Q: What does r²SCAN give for Tl₂Ba(SeO₄)₂ (space group #166)?
A: The formation energy is -1.4 eV/atom.

Task: estimate the r2SCANh result for Cd₄Ga₃Al₅S₁₆ (space group #166).
Answer: magnetic moment 0.0 Bohr magnetons per atom

Task: estimate the r²SCAN result for SrGd2Al2O7 (space group I4/mmm).
Answer: bulk elastic modulus 188 GPa
In the lab, it shows a bulk modulus of 174.5 GPa (polycrystal, sound velocity).

Q: What does r2SCAN+rVV10 give for CdAsP (space group #95)?
A: The formation energy is -0.1 eV/atom.

Task: estimate the r²SCAN result for V₃Re₃RuSi (space group #160).
Answer: cell volume per atom 13 Å³ per atom

Q: What does PBEsol, at 300 K with vibrations give for SrHf(BO3)2 (space group R-3)?
A: The PBEsol volume at 300 K including vibrational effects is 12.14 Å³ per atom.

Q: What does r²SCAN give for Sr₇Co₂O₁₀ (space group #44) (remark: the magnetic order is undecided)?
A: The magnetic moment is 0.0 Bohr magnetons per atom.

Task: estimate the r²SCAN result for Rb₂CdTcBr₆ (space group #225).
Answer: density 4.28 g/cm3, decomposition energy ΔEd (compound minus competing phases) 146 meV atom⁻¹ and cohesive energy (E_coh) 2.86 eV/atom

Q: What does r2SCAN+rVV10 give for PbBi2Se4 (space group R-3m)?
A: The cell volume per atom is 29 Å³ per atom.

Task: estimate the HSE06 result for TlSe-type KInS2 (space group I4/mcm).
Answer: computed minimum direct energy gap 3.29 eV, density 3.47 g/cm3 and decomposition energy ΔEd (compound minus competing phases) 38 meV atom⁻¹

Q: What does HSE06 give for AgCuBr₄ (space group #2)?
A: The computed energy gap is 0.1 eV.

Q: What does r2SCAN+rVV10 give for Ag2MnO2 (space group C2/m)?
A: The magnetic moment is 0.0 Bohr magnetons per atom.